Computed values

CdV2O5 (Pmmn) / PBE+U / lattice parameter a 3.559 angstrom / length of lattice vector b 11.75 angstrom / length of lattice vector c 5.076 angstrom
SnC₂O₆ (C222) / PBEsol / calculated energy band gap 2.3 eV
Ba₃P (P6₃/mcm), at 6 GPa / r2SCAN / lattice parameter a 6.570 angstrom / length of lattice vector c 7.191 angstrom / crystal density 5.472 g cm⁻³ / mean nearest-neighbor separation 3.028 angstrom / d_min(Ba–first shell) 3.028 angstrom / distance from Ba to its farthest first-shell neighbor 3.028 angstrom
hafnium(IV) oxide (P4₂/nmc), -3% biaxial strain in the (001) plane, other dimensions held / PBE / calculated smallest direct gap 4.753 eV [measured: unstrained HfO2 (monoclinic, P21/c): smallest direct gap 5.61 eV (powder, 300 K, diffuse reflectance)]
YGa₂AlN₄ (P2/m), on the lattice of YSc2AlN4 / LDA / bulk elastic modulus 133 GPa
Cd2CuO3 (Immm), -0.5% biaxial strain in the (100) plane / PBE / density of electronic states g(E) within roughly 0.2 eV on either side of the Fermi level 0.136 states/eV per atom
ordered Ge₀.₅Si₀.₅O₂ (C2), -1.2% uniaxial strain along [100] / PBE / energy difference ΔE with respect to the unstrained lattice 0.581 meV per atom / axial stress under uniaxial loading (tensile positive) -0.716 GPa
InGaO₃ (Cm) / PBE / calculated energy band gap 1.1 eV [measured: InGaO3 (β-Ga2O3 type, C2/m): band gap 3.3 eV (approximate)]
Ge₂As₂Te₅ (P3̄m1) / LDA / V/N 26 Å³ per atom
BaSr₂Ti₃O₉ (Cmmm), +1% biaxial strain in the (001) plane / PBEsol / lattice parameter a 5.614 angstrom / length of lattice vector b 16.82 angstrom / length of lattice vector c 3.902 angstrom / crystal density 5.411 g cm⁻³ / mean nearest-neighbor separation 2.127 angstrom / d_min(Ba–first shell) 2.807 angstrom
ε-iron monosilicide, +1.6% uniaxial strain along [001] / GW (G0W0@PBEsol) (remark: doubtful: the step to a band edge, which was taken from another method's bands, may not hold here) / calculated smallest direct gap 0.164 eV [measured: unstrained FeSi (cubic FeSi (B20), P213): smallest direct gap 0.07 eV (single crystal, 7 K, spectroscopic ellipsometry)]
ordered Ta₀.₅Nb₀.₅Co₂ (F4̄3m), spins ferromagnetic / AM05 (remark: doubtful) / maximum atom-resolved spin moment 0.240 μB
Sr₂TiSnO₆ (I4/m) / SevenNet-l3i5 (machine-learned potential) / V/N 13 Å³ per atom
rock-salt tin monophosphide / PBEsol / density of electronic states g(E) within roughly 0.2 eV on either side of the Fermi level 0.324 states/eV per atom / average Fermi velocity 13.88 10⁵ m/s
Cd2Co3Ni3C2 (P-4m2) / PET-OMat-S (machine-learned potential) / Voigt–Reuss–Hill shear modulus 72.44 GPa / Young's modulus (Voigt–Reuss–Hill average) 193.0 GPa / elastic stiffness constant C11 317.1 GPa / elastic stiffness constant C12 130.3 GPa / elastic stiffness constant C13 128.5 GPa / elastic stiffness constant C33 315.2 GPa
Ta₃VO₁₀ (Pm) / PBEsol / V/N 13 Å³ per atom